First-principles data

According to DFT (PBEsol), triclinic ordered Na<sub>0.75</sub>Li<sub>0.25</sub>FeSe<sub>2</sub> (P1) has a largest spin moment on one atom of 3.155 μB. According to B3LYP, orthorhombic Al<sub>3</sub>PAsSb (Imm2) has a theoretical smallest direct gap of 2.332 eV. According to CHGNet 0.3.0+D3(BJ) (machine-learned potential), epsilon-InSe (-1% isotropic strain within the (0001) plane) has an energy relative to the unstrained cell of 0.518 meV/atom and a mean in-plane stress, positive in tension of -0.257 GPa. According to DFT (PBEsol), orthorhombic BaTiS<sub>3</sub> (Amm2) has a density of 4.285 g/cm³, a mean distance to the nearest neighbour of 2.516 Å, a lattice constant a of 4.756 Å, a lattice constant b of 6.759 Å, a lattice constant c of 6.784 Å and a mean distance from the S site to its first shell of neighbours of 2.338 Å. According to r2SCAN meta-GGA, tetragonal Pb<sub>2</sub>TiSnO<sub>6</sub> (P4mm) has a theoretical band gap of 2.06 eV. According to DFT (PBEsol), monoclinic RuCo<sub>2</sub>NiSi<sub>8</sub> (P2/m) has a lattice constant a of 6.647 Å, a lattice constant b of 3.801 Å, a lattice constant c of 6.648 Å, a density of 5.286 g/cm³, a mean distance to the nearest neighbour of 2.306 Å and a β of the conventional cell of 110.0 °. At the PET-OMat-S (machine-learned potential) level, Mo2RuN3 (P-6m2) shows a lowest optical phonon at the zone centre (negative if imaginary) of -195.2 cm⁻¹. At the MACE-MPA-0 (machine-learned potential) level, rhombohedral ordered Hf<sub>0.25</sub>Zr<sub>0.75</sub>S<sub>2</sub> (R-3m) shows a volume of 18.5 Å³/atom. At the r2SCAN meta-GGA level, monoclinic NiAuIn<sub>2</sub> (C2/m) shows a formation energy of -0.20 eV/atom. According to DFT (PBEsol), Mg4VN4 (P-43m) (+1.2% biaxial strain in the (001) plane) has a density of states within about 0.2 eV of the Fermi level of 0.327 states/eV per atom, a spin polarisation near the Fermi level of 99.62 %, a largest spin moment on one atom of 0.985 μB, an energy relative to the unstrained cell of 2.859 meV/atom and a mean in-plane stress, positive in tension of 3.216 GPa. According to DFT (PBEsol), BN (F-43m) has a density of 3.510 g/cm³, a mean distance to the nearest neighbour of 1.562 Å, a lattice constant a of 3.608 Å and a mean distance from the N site to its 4 nearest neighbours of 1.562 Å. When it is measured, the density is 3.49 g/cm³ (cubic (c-BN)) and a = 3.615 Å (cubic (fcc)). At the optB88-vdW level, rhombohedral Pb<sub>2</sub>NCl (R-3m) shows a density of states within about 0.2 eV of the Fermi level of 0.108 states/eV per atom. At the PET-MAD-S 1.6+D3(BJ) (machine-learned potential) level, monoclinic ordered Hf<sub>0.75</sub>Zr<sub>0.25</sub>S<sub>1.5</sub>Se<sub>0.5</sub> (Pm) shows a formation energy of -1.81 eV/atom. According to PET-OMAD-S (machine-learned potential), trigonal ordered Mg<sub>0.25</sub>Cd<sub>0.25</sub>Zn<sub>0.5</sub>S (P3m1) has an elastic constant C44 of 19.76 GPa. According to DFT (PBE), Na7LiB4O10 (P1) (-2% biaxial strain in the (001) plane) has a volume of 11.3 Å³/atom. At the PBE+D4 level, alpha-MgH2 (P42/mnm) shows a volume of 10.0 Å³/atom. Measurements on it find a volume of 10.27 Å³/atom (diffraction). At the DFT (PBEsol) level, trigonal ordered Ga<sub>0.5</sub>Al<sub>0.5</sub>P (P3m1) shows a volume of 20.6 Å³/atom. According to PET-OMAD-S (machine-learned potential), tetragonal CrSO<sub>6</sub> (I4/mmm) (pressure: 7.5 GPa) has a volume of 9.7 Å³/atom. According to r2SCAN meta-GGA, cubic Li<sub>2</sub>CuSb (F-43m) has a theoretical smallest direct gap of 1.506 eV. At the MACE-MPA-0 (machine-learned potential) level, AlGa3Sb3As (Cm) shows an elastic Debye temperature of 251.0 K. At the r2SCAN+D3(BJ) level, Hf2Sn2S5Se3 (Pm) shows a density of 5.694 g/cm³, a mean distance to the nearest neighbour of 2.574 Å, a lattice constant a of 6.472 Å, a lattice constant b of 3.685 Å, a lattice constant c of 12.13 Å and a β of the conventional cell of 91.16 °. At the PW91 level, a two-dimensional crystal of VReS₄ (with the lattice vectors of MoReS₄) shows a theoretical smallest direct gap of 1.206 eV. According to DFT (PBEsol), orthorhombic Ag<sub>2</sub>CuSn (Pmm2) has a density of states within about 0.2 eV of the Fermi level of 0.267 states/eV per atom. At the DFT (PBE) level, cubic CsKTeCl<sub>6</sub> (F-43m) shows a lattice constant a of 10.56 Å, a density of 2.888 g/cm³, a mean distance to the nearest neighbour of 2.822 Å, a shortest distance from Cl to its first shell of neighbours of 2.562 Å and a longest distance from Cl to its first shell of neighbours of 2.562 Å.